When YNbO4 (monoclinic fergusonite, C2/c) is measured, the band gap is 4.55 eV (powder, UV-vis diffuse reflectance). When YNbO4 (P2/c) (input structure: Pc, No. 7) is calculated with HSE06@PBE, the calculated minimum vertical band gap is 5.774 eV.